## trigonal Ta₄CN (P31m), +0.5% biaxial strain in the (0001) plane
PBEsol results
lattice constant a: 5.338 Å
lattice constant c: 9.768 Å
density: 15.49 g/cm³
mean distance to the nearest neighbour: 2.156 Å
shortest distance from N to its first shell of neighbours: 2.147 Å
longest distance from N to its first shell of neighbours: 2.169 Å

## trigonal BaAuInAs₂ (P3m1), +1.5% uniaxial strain along [0001]
rev-vdW-DF2 results
calculated band gap: 0.0 eV

## rhombohedral SrBi₂Mn₂O₈ (R-3)
PBE+U results
lattice constant a: 5.080 Å
lattice constant c: 31.02 Å

## orthorhombic Ru₃Rh₂NiAl₆ (Immm)
PBE results
formation energy: -0.8 eV per atom

## monoclinic TiGe₂O₆ (C2), +1.5% biaxial strain in the (001) plane
PBEsol results
energy relative to the unstrained cell: 0.663 meV/atom
mean in-plane stress, positive in tension: 0.654 GPa

## Hf4CN3 (Pm-3m)
MACE-MPA-0 (machine-learned potential) results
shear modulus (Hill average): 175.4 GPa
Young's modulus (Hill average): 441.1 GPa
elastic constant C11: 588.4 GPa
elastic constant C12: 159.7 GPa
elastic constant C44: 153.4 GPa
Poisson's ratio (Hill average): 0.257

## cubic perovskite SrVO₃, spins alternating (111) planes
PBE results
volume: 12 Å³ per atom
lab value: SrVO3 (Pm-3m): volume 11.32 Å³/atom (diffraction)

## alpha-cristobalite SiO2 (P41212)
PBE results
volume: 15 Å³ per atom
lab value: volume 14.36 Å³/atom (301 K, diffraction)